Simulation summary

AgP2BiSe6, neutral Bi-on-Se antisite (3-fold site) in a sheet, 30-atom cell / LDA / calculated widest gap near the Fermi level: 0.738 eV / calculated gap between filled and empty levels: 0.000 eV
2H-CuInO2 (#194) / HSE06 / calculated widest gap near the Fermi level: 1.615 eV / calculated gap between filled and empty levels: 1.615 eV
ZnGeN2 (R-3m), In substituting for Zn, 1 in 7 / r²SCAN / calculated widest gap near the Fermi level: 1.031 eV / calculated gap between filled and empty levels: 0.000 eV; vs measured: undoped ZnGeN2 (Pna21): band gap 3.2 eV
W4S7Se (P3m1), neutral S interstitial, 48-atom cell / r2SCAN+rVV10 / calculated widest gap near the Fermi level: 0.601 eV / calculated gap between filled and empty levels: 0.601 eV
trigonal W3MoSSe7 (#156), neutral sulfur-on-selenium antisite defect (S_Se) (site 7 of 7), periodic cell with 36 atoms / HSE06@PBE / calculated widest gap near the Fermi level: 1.276 eV / calculated gap between filled and empty levels: 1.276 eV
cubic Mg3ZnO4 (#221), substitutional indium impurity at the magnesium site (In_Mg), substituted fraction x = 1/12 / vdW-DF / calculated widest gap near the Fermi level: 2.078 eV / calculated gap between filled and empty levels: 0.000 eV
triclinic In2Al3Sb5 (#1) / GGA-PBE / calculated widest gap near the Fermi level: 0.338 eV / calculated gap between filled and empty levels: 0.338 eV
α-GeTe, neutral germanium-on-tellurium antisite defect (Ge_Te), 32-atom simulation cell, +1% equibiaxial strain parallel to (0001) / RPBE (remark: doubtful: it relaxed to a cell whose proportions differ from the given one's by over 8%) / calculated widest gap near the Fermi level: 0.300 eV / calculated gap between filled and empty levels: 0.000 eV; vs measured: undoped GeTe (distorted rock salt, R3m): band gap 0.6 eV
orthorhombic HfZrO4 (#31), substitutional scandium impurity at the zirconium site (Sc_Zr), substituted fraction x = 1/4 / r2SCANh / calculated widest gap near the Fermi level: 4.788 eV / calculated gap between filled and empty levels: 0.000 eV
trigonal GaAlN2 (#156) / HSEsol / calculated widest gap near the Fermi level: 3.872 eV / calculated gap between filled and empty levels: 3.872 eV
trigonal MgZnO2 (#156) / PBE+D3 / calculated widest gap near the Fermi level: 1.545 eV / calculated gap between filled and empty levels: 1.545 eV; vs measured: Mg0.5Zn0.5O (alloy): band gap 4.5 eV (film)
trigonal In2GaAlP4 (#156), substitutional mercury impurity at the aluminum site (Hg_Al), substituted fraction x = 1/4 / GGA-PBE / calculated widest gap near the Fermi level: 0.622 eV / calculated gap between filled and empty levels: 0.000 eV; vs measured: undoped Al0.25Ga0.25In0.5P (alloy, F-43m): band gap 2.25 eV (disordered alloy, at direct-indirect crossover composition)